DFT results

Formula & Space group & Case & Theory & Calculated smallest direct gap [eV] & lab value \\
\hline
lithium thiogallate(11-20) surface & P3m1 & 11.4 Å thick film & PBE0@PBE & 3.450 & bulk LiGaS2 (orthorhombic Pna21): band gap = 4.15 eV (single crystal, optical absorption) \\
monoclinic NaOH & P21/m & (010) surface, 8.4 Å film & r2SCAN+D4 & 3.282 & - \\
Hg3AsSe3SI & P63mc & sheet, 3 layers & HSE06@PBE & 1.576 & - \\
K4NaCl5(001) surface & I4/m & 9.2 Å thick film & HSE06@PBE & 6.238 & - \\